## Ag2TeS2Se (Cc)
r²SCAN results
theoretical widest gap near the Fermi level: 1.502 eV
theoretical gap between filled and empty levels: 1.502 eV

## Li₂HOCl (P4mm, #99)
DFT-LDA results
theoretical widest gap near the Fermi level: 5.122 eV
theoretical gap between filled and empty levels: 5.122 eV

## Sc3IrO6 (R-3)
DD-r²SCANH results
theoretical widest gap near the Fermi level: 4.439 eV
theoretical gap between filled and empty levels: 4.439 eV

## NiCr₂TiO₆ (R3, #146)
GGA-PBEsol results
theoretical widest gap near the Fermi level: 0.621 eV
theoretical gap between filled and empty levels: 0.621 eV

## Mg₃Ga₂GeO₈ (Cm, #8), neutral O vacancy (site 4 of 8), 28-atom cell
HSE results
theoretical widest gap near the Fermi level: 3.138 eV
theoretical gap between filled and empty levels: 3.138 eV

## wurtzite GaP (P63mc), Co substituting for Ga, 1 in 18
BEEF-vdW results
theoretical widest gap near the Fermi level: 0.547 eV
theoretical gap between filled and empty levels: 0.000 eV
measured: GaP (P63mc): band gap 2.19 eV (nanostructure, film, 10 K, photoluminescence excitation)

## Zn2PN3 (Cmc21), Ge substituting for P, 1 in 6
GAM results
remark: doubtful: the moment doesn't fit the electron count, so bands are partly filled on this k-mesh
theoretical widest gap near the Fermi level: 2.876 eV
theoretical gap between filled and empty levels: 0.000 eV
measured: undoped Zn2PN3 (Cmc21): band gap 3.7 eV (powder, diffuse reflectance)

## Zr₂Pt₃S₅Se₅ (P3m1, #156)
r²SCAN+rVV10 results
theoretical widest gap near the Fermi level: 0.316 eV
theoretical gap between filled and empty levels: 0.316 eV